Calculated properties

Calculations on B2 Ir6 Sn5 (space group P-62m) with r2SCAN yield a volume of 16 Å³/atom. When it is measured, the volume is 16.18 Å³/atom (diffraction).
With r2SCAN, we obtain for Au4 Mg1 Pd4 (space group I4/mmm) a volume of 16 Å³/atom.
Calculations on Al2 Mg2 S5 (space group P-3m1) with r²SCAN+rVV10 yield a volume of 20 Å³/atom.
With r²SCAN+rVV10, we obtain for trirutile Ta2VO6 a volume of 11 Å³/atom. Experimentally, Ta2VO6 (P42/mnm) has a volume of 11.05 Å³/atom (diffraction).
With r2SCAN, we obtain for Pd7Sn (space group Fm-3m) a volume of 15 Å³/atom.
With HSE06, we obtain for MgZrO3 (space group R3c) a volume of 11 Å³/atom.
With r2SCAN, we obtain for Hf6 N5 (space group C2/m) a volume of 13 Å³/atom.
Calculations on F9 O1 P1 Se1 (space group Pnma) with HSE06+D3 yield a volume of 13 Å³/atom.